Simulation summary

With vdW-DF3-opt1, we obtain for a v_{Se}^{0} center in TaMoS3Se (space group No. 160) (24-site supercell, all Δμ = 0 relative to the elemental phases) (remark: doubtful: it includes the strain energy of another functional's geometry) a formation energy E_f of 3.15 eV. Calculations on the (010) facet of RuSnSe (space group No. 14) (9.4 Å thick film) with r²SCAN yield a mean nearest-neighbor separation of 2.459 Å, a slab thickness d between the centres of the outermost atoms of 8.281 Å and a shortest nearest-neighbor distance of 2.362 Å. Calculations on Ge (space group P43212) with rSCAN yield a theoretical largest energy gap near the Fermi level of 0.707 eV and a theoretical ε(lowest unoccupied) − ε(highest occupied) of 0.707 eV. Calculations on the (11-20) facet of corundum-type In2S3 (13.1 Å thick film) with TPSS yield an IP of 6.24 eV. Calculations on the (11-20) facet of PdPt2NiGe2 (space group No. 156) (4.0 Å thick film) with HSE06 yield a theoretical VBM–CBM gap of 0.00 eV. With r²SCAN, we obtain for the (110) surface of RbScO2 (space group I-42d) (10.5 Å film) an IP of 4.48 eV. Calculations on Zr4RuAlC2 (space group No. 187) with HSE06 yield a density of states N(E) averaged over approximately EF ± 0.4 eV of 0.437 states/eV per atom. With r²SCAN, we obtain for a N_{O} center (2-fold site) in CdSO4 (space group No. 63) (site fraction 1/24) an a-axis lattice constant of 5.356 Å, a b lattice parameter of 8.218 Å, a unit-cell parameter c of 7.205 Å, an average distance from the dopant site to its nearest neighbor of 1.563 Å and a lattice volume change on a per-atom basis of 0.496 %. Calculations on KAg3Cl5F (space group Amm2) with r²SCAN (remark: doubtful: the cell and its end members may not have kept one structure) yield an enthalpy of mixing ΔH_mix from the Cmmm end members KAg3Cl6 and KAg3F6 of 18.22 meV atom⁻¹. Calculations on Pt10SeS7 (space group No. 1) with r²SCAN yield a crystallographic density Dx of 12.16 g/cm3, a mean nearest-neighbor separation of 2.359 Å, an a-axis lattice constant of 4.501 Å, a b lattice parameter of 6.457 Å, a unit-cell parameter c of 10.80 Å and an average distance between Se and its 4 nearest neighbours of 2.480 Å. Calculations on a C_{N} center in GaAlNP (space group No. 115) (site fraction 1/8) with MACE-MPA-0 (machine-learned potential) yield a ΔE_sub of 2.14 eV. With LDA, we obtain for a (110) film of FeSi2 (about 8 Å thick, with Co for the outermost Fe) a density of states N(E) averaged over approximately EF ± 0.2 eV of 0.756 states/eV per atom. With GGA-PBEsol, we obtain for the (010) facet of CoSn4 (space group No. 68) (17.2 Å thick film) an E_vac − EF of 4.26 eV. With BLYP, we obtain for B20 NiSi a density of states N(E) averaged over approximately EF ± 0.4 eV of 0.422 states/eV per atom. With HSE06, we obtain for the (100) surface of AgBiSTe (space group P4/nmm) (7.0 Å film) (remark: doubtful: it includes the strain energy of another functional's geometry) an E_surf of 0.30 J m-2. Calculations on Zr2S (space group P63/mmc) with HSE06 yield a density of states N(E) averaged over approximately EF ± 0.4 eV of 0.342 states/eV per atom. With HSE06+D3(BJ), we obtain for ZrTi2Se6 (space group C2/m) (remark: doubtful) a theoretical VBM–CBM gap of 0.22 eV. Calculations on the (100) facet of Sr2NbO4 (space group No. 139) (6.0 Å thick film) with MACE-MPA-0 (machine-learned potential) yield an E_surf of 0.76 J m-2. With LDA, we obtain for a neutral I-on-Br antisite in Li2H4O2BrI (space group Pmm2) (40-atom cell, from the pure elements) (remark: doubtful: it includes the strain energy of another functional's geometry) a formation energy E_f of 0.33 eV. With r²SCAN, we obtain for a Nb_{V} center in Ti2VMo5 (space group No. 139) (site fraction 1/4) a density of states N(E) averaged over approximately EF ± 0.4 eV of 1.007 states/eV per atom. Calculations on Ti2MoCo (space group No. 123) with GGA-PBEsol yield a volume of 14.0 Å³ per atom. Calculations on a v_{Cu}^{0} center (next to 1 Cu and 2 Si) in Y3Cu4Si2 (space group No. 12) (27-site supercell, all Δμ = 0 relative to the elemental phases) with GGA-PBEsol yield a formation energy E_f of 1.36 eV. Calculations on Ag2SiTe3 (space group No. 8) with r²SCAN yield an a-axis lattice constant of 7.752 Å, a b lattice parameter of 13.08 Å, a unit-cell parameter c of 4.353 Å, a crystallographic density Dx of 5.693 g/cm3, a mean nearest-neighbor separation of 2.610 Å and an average distance between Si and its 4 nearest neighbours of 2.584 Å. Calculations on the (101) facet of IrNiSn4 (space group No. 123) (14.5 Å thick film) with BEEF-vdW yield an E_vac − EF of 4.44 eV. With HSE06, we obtain for Zr2Ga (space group No. 194) a density of states N(E) averaged over approximately EF ± 0.4 eV of 0.734 states/eV per atom. With HSE06, we obtain for the (010) facet of SrBiO2Cl (space group No. 11) (8.4 Å thick film) a theoretical Eg (direct) of 4.417 eV. In experiments on bulk SrBiO2Cl (Cmcm), the band gap is 3.5 eV (powder). Calculations on the (010) facet of HfZrSn (space group No. 62) (9.6 Å thick film) with GAM (remark: doubtful: it includes the strain energy of another functional's geometry) yield an E_surf of 1.90 J m-2. Calculations on the (11-20) facet of Ce2N2Se (space group No. 164) (3.9 Å thick film) with GGA-PBEsol yield an EA of 3.18 eV. With HISS, we obtain for an Au_{Si} center in beta-ZrSi (space group No. 63) (site fraction 1/12) a density of states N(E) averaged over approximately EF ± 0.4 eV of 0.304 states/eV per atom. With r²SCAN, we obtain for the (11-20) facet of Cd3Hg2STe4 (space group No. 160) (9.0 Å thick film) an IP of 5.48 eV. With HISS, we obtain for the (001) facet of Ti6CO2 (space group No. 58) (13.3 Å thick film) an E_vac − EF of 2.98 eV. With BEEF-vdW, we obtain for the (10-11) facet of Y4Rh2Au (space group No. 166) (12.4 Å thick film) a density of states N(E) averaged over approximately EF ± 0.2 eV of 0.810 states/eV per atom.